At the HSE06 level, TaLaSn<sub>2</sub>O<sub>6</sub> (space group Pmm2, no. 25) shows a calculated smallest direct gap of 2.165 eV.

At the HSE06@PBE level, InI (space group Cmcm, no. 63) (+0.8% uniaxial strain along [010]) shows a calculated smallest direct gap of 1.787 eV.

According to GGA-PBE, GaAlN2 (space group Pm) (+0.75% biaxial strain in the (100) plane) has a calculated smallest direct gap of 2.118 eV.

At the HSE06@PBE level, In2GaAlO6 (space group R3) shows a calculated smallest direct gap of 3.787 eV.

At the HSE06@PBE level, a 2D sheet of SbAsN<sub>2</sub> shows a calculated smallest direct gap of 2.724 eV.

According to rSCAN, Mg4H7F (space group Amm2) (-1.5% uniaxial strain along [010]) has a calculated smallest direct gap of 5.323 eV.

According to LDA, Pb<sub>5</sub>S<sub>4</sub>Se (space group Immm, no. 71) has a calculated smallest direct gap of 0.333 eV.

At the r²SCAN level, Ta<sub>2</sub>O<sub>5</sub> (space group Cmmm, no. 65) (-1% uniaxial strain along [010]) shows a calculated smallest direct gap of 3.167 eV. As measured, unstrained Ta2O5 (Amm2) has a band gap of 4.0 eV (powder, diffuse reflectance).